{"compound": "Ti6Al2C", "space_group": "P-62m", "method": "MACE-MPA-0 (machine-learned potential)", "formation energy [eV/atom]": -0.35}
{"compound": "cuprous aluminum tetrachloride (CuAlCl4)", "space_group": "I-4", "method": "MS2", "remark": "doubtful: it includes the strain energy of another functional's geometry", "formation energy [eV/atom]": -1.22}
{"compound": "La5ScIn2N2", "space_group": "I4/mmm", "method": "r²SCAN+SOC", "formation energy [eV/atom]": -1.04}
{"compound": "MgZn4S3Se2", "space_group": "R3m", "method": "vdW-DF2", "formation energy [eV/atom]": -1.03}
{"compound": "MoGeO2", "space_group": "C2/m", "method": "r²SCAN+rVV10", "formation energy [eV/atom]": -1.34}
{"compound": "Ga7P5Sb2", "space_group": "R3m", "method": "hybrid DFT (HSE06)", "formation energy [eV/atom]": -0.37}
{"compound": "BaScAu2Ga2", "space_group": "P-3m1", "method": "DFT (r2SCAN)", "formation energy [eV/atom]": -0.80}
{"compound": "La3LuO6", "space_group": "P3m1", "method": "DFT-LDA", "remark": "doubtful: it includes the strain energy of another functional's geometry", "formation energy [eV/atom]": -3.70}
{"compound": "Ti4IrZn3", "space_group": "P4/mmm", "method": "DFT (PBEsol)", "formation energy [eV/atom]": -0.37}
{"compound": "ZrW3Ge2", "space_group": "I4mm", "method": "PET-MAD-S 1.6 (machine-learned potential)", "remark": "doubtful: it relaxed to a cell whose proportions differ from the given one's by over 8%", "formation energy [eV/atom]": 0.01}
{"compound": "CdPbTeO6", "space_group": "P312", "method": "DFT (PBEsol)", "formation energy [eV/atom]": -1.01}
{"compound": "MoTiAl2", "space_group": "P4/mmm", "method": "TM", "formation energy [eV/atom]": -0.32}
{"compound": "W2Nb2S4Te3Se", "space_group": "Pm", "method": "r²SCAN+rVV10", "formation energy [eV/atom]": -0.73}
{"compound": "Ge2Si7C", "space_group": "R3m", "method": "PET-OMat-S (machine-learned potential)", "formation energy [eV/atom]": 0.21}
{"compound": "Ba3PCl3", "space_group": "Pm-3m", "method": "DFT (r2SCAN)", "formation energy [eV/atom]": -2.34}
{"compound": "W2GeP", "space_group": "P4mm", "method": "DFT-LDA", "formation energy [eV/atom]": -0.18}
{"compound": "Sr5CaAg4Hg2", "space_group": "C2/m", "method": "PET-OMat-S (machine-learned potential)", "formation energy [eV/atom]": -0.35}
{"compound": "RbLiSnCl6", "space_group": "P312", "method": "PET-OMat-S (machine-learned potential)", "formation energy [eV/atom]": -1.59}
{"compound": "NiSe6I2", "space_group": "P-1", "method": "r²SCAN+rVV10", "formation energy [eV/atom]": -0.16}
{"compound": "TaBiO5", "space_group": "C2/c", "method": "vdW-DF", "formation energy [eV/atom]": -1.77}
{"compound": "WMoRuPt", "space_group": "Ama2", "method": "rev-vdW-DF2", "remark": "doubtful: it includes the strain energy of another functional's geometry", "formation energy [eV/atom]": -0.01}
{"compound": "CsCaIrH6", "space_group": "F-43m", "method": "RPA@r²SCAN", "formation energy [eV/atom]": -0.38}
{"compound": "Ge3Pb3C2", "space_group": "Cm", "method": "DFT (PBEsol)", "formation energy [eV/atom]": 0.71}
{"compound": "nickel monosilicide (NiSi)", "space_group": "P4/nmm", "expt.": "NiSi (Pnma): formation enthalpy -86.3 kJ/mol", "method": "LAK", "formation energy [eV/atom]": -0.29}
{"compound": "CoIr3Sb4Se4", "space_group": "R3", "method": "SevenNet-0 (machine-learned potential)", "formation energy [eV/atom]": -0.42}
{"compound": "MgLa2Ag", "space_group": "Fm-3m", "method": "AM05", "formation energy [eV/atom]": -0.09}
{"compound": "RuAuZn2", "space_group": "Fm-3m", "method": "PET-MAD-S 1.6 (machine-learned potential)", "formation energy [eV/atom]": -0.14}
{"compound": "ScNbFe4", "space_group": "F-43m", "method": "vdW-DF-cx", "formation energy [eV/atom]": -0.23}
{"compound": "Be3ZnSeTe3", "space_group": "Pm", "method": "BEEF-vdW", "formation energy [eV/atom]": -0.41}
{"compound": "ordered Zn0.5Hg0.5S", "space_group": "I-42d", "method": "DFT (r2SCAN)", "formation energy [eV/atom]": -0.61}
{"compound": "Zn2SnGeAs4", "space_group": "I-4", "method": "DFT (r2SCAN)", "formation energy [eV/atom]": -0.24}
{"compound": "ordered Hf0.25Zr0.75P", "space_group": "Pm-3m", "method": "PET-OMAD-S (machine-learned potential)", "formation energy [eV/atom]": -1.41}